EuIn2As2 (P63/mmc): theory against experiment

Lattice constant a
- lab: 4.207 Å (hexagonal, single crystal, 90 K)
- calculated, PBE: 4.282 Å
- calculated, PBEsol: 4.21 Å
- calculated, BLYP: 4.384 Å
- calculated, HSE06: 4.24 Å
- calculated, PBE0: 4.235 Å
- calculated, r2SCAN0: 4.218 Å
- calculated, LDA: 4.171 Å
- calculated, B3LYP: 4.32 Å
- calculated, LAK: 4.309 Å
- calculated, r2SCAN: 4.238 Å
- calculated, RPBE: 4.334 Å
- calculated, r2SCAN+D4: 4.222 Å
- calculated, HSE06+D3: 4.169 Å
- calculated, r2SCAN+rVV10: 4.216 Å

Volume
- lab: 27.42 Å³/atom (90 K, diffraction)
- calculated, HSE06+D3: 26.62 Å³/atom
- calculated, RPBE: 29.71 Å³/atom
- calculated, HSE06: 28.11 Å³/atom
- calculated, PBE: 28.52 Å³/atom
- calculated, PBEsol: 26.87 Å³/atom
- calculated, BLYP: 30.64 Å³/atom
- calculated, PBE0: 28.03 Å³/atom
- calculated, r2SCAN: 27.83 Å³/atom
- calculated, MACE-MPA-0 (machine-learned potential): 28.59 Å³/atom
- calculated, revPBE+D3: 27 Å³/atom
- calculated, LDA: 25.92 Å³/atom
- calculated, PBE+D3: 27.29 Å³/atom
- calculated, r2SCANh: 27.8 Å³/atom
- calculated, LAK: 29.42 Å³/atom

Lattice constant c
- lab: 17.849 Å (hexagonal, single crystal, 150 K, single-crystal X-ray diffraction)
- lab: 17.889 Å (hexagonal, single crystal, 90 K)
- calculated, PBE: 17.96 Å
- calculated, LDA: 17.2 Å
- calculated, LAK: 18.29 Å
- calculated, BLYP: 18.41 Å
- calculated, r2SCAN+D4: 17.81 Å
- calculated, B3LYP: 18.31 Å
- calculated, r2SCAN: 17.89 Å
- calculated, revPBE: 18.18 Å
- calculated, r2SCAN+rVV10: 17.77 Å
- calculated, r2SCANh: 17.94 Å
- calculated, HSE06: 18.05 Å
- calculated, PBEsol: 17.51 Å
- calculated, PBE0: 18.04 Å
- calculated, revPBE+D3: 17.63 Å

Density
- lab: 6.438 g/cm³ (hexagonal, single crystal, 90 K, calculated from X-ray cell)
- calculated, PBEsol: 6.567 g/cm³
- calculated, r2SCAN+rVV10: 6.45 g/cm³

Net moment
- lab: 1.4 μB (saturation moment per atom, hexagonal, single crystal, in a saturating field, 5 K, SQUID magnetisation)
- lab: 1.38 μB (saturation moment per atom, single crystal, in a saturating field, 2 K, magnetization isotherm)
- calculated, r2SCAN+rVV10: 1.4 μB/atom
- calculated, HSE06: 1.4 μB/atom
- calculated, revPBE+D3: 1.4 μB/atom
- calculated, B3LYP: 1.4 μB/atom
- calculated, LDA: 1.4 μB/atom
- calculated, PBE0: 1.4 μB/atom
- calculated, revPBE: 1.396 μB/atom
- calculated, HSEsol: 1.4 μB/atom
- calculated, PBE: 1.398 μB/atom
- calculated, PBE+D3(BJ)+U: 1.399 μB/atom
- calculated, HSE06+D3: 1.4 μB/atom
- calculated, PBE+D3: 1.398 μB/atom
- calculated, r2SCAN: 1.399 μB/atom
- calculated, PBEsol: 1.399 μB/atom